Calculated properties

Calculations on IIn (space group No. 63) with revPBE+D3 yield a lattice constant a of 4.767 Å, a lattice constant b of 12.603 Å and a lattice constant c of 4.730 Å. In the lab, IIn (Cmcm) shows a = 4.75, b = 12.76, c = 4.91 Å (diffraction, on the paper's own axes).
Calculations on Cu3Pt (space group No. 221) with r2SCAN+D4 yield a lattice constant a of 3.671 Å. In experiments on it, a = 3.717 Å (cubic).